formula  symmetry  system  functional  result  experiment
Ho2Ti2O7  Fd-3m  -  DFT (r2SCAN)  frequency-pressure slope of the highest phonon mode 4.7 cm-1/GPa; Grüneisen constant of the highest-frequency vibration 1.24; minimum of −∂ln ω_i/∂ln V over modes with ω_i ≥ 50 cm-1 -0.02; bulk modulus 210 GPa  bulk modulus 193.5 GPa (single crystal, resonant ultrasound spectroscopy)
Sr₂CoO₂Cl₂  I4/mmm, #139  for T = 300 K  r2SCAN+U  intragrain lattice thermal conductivity along a for a grain size of 100 nm 4.2 W/(m K); phonon thermal conductivity in the b direction inside one 100 nm grain 4.2 W/(m K); phonon thermal conductivity in the c direction inside one 100 nm grain 0.86 W/(m K)  -
Sr₂CaTaO₆  P2₁/c, #14  -  hybrid DFT (HSE06)  high-frequency dielectric constant 10.6; real part of the refractive index 3.26; birefringence Δn 0.953; normal-incidence reflectivity from ε_∞ 0.282; electronic polarisability 26.1 Å³ per formula unit  -
monoclinic K₂TeCl₆  -  -  r2SCAN and r2SCAN+rVV10  high-frequency dielectric constant 3.23; ionic part of the relative permittivity 3.52; real part of the refractive index 1.80; birefringence Δn 0.007; normal-incidence reflectivity from ε_∞ 0.081; electronic polarisability 26.0 Å³ per formula unit  -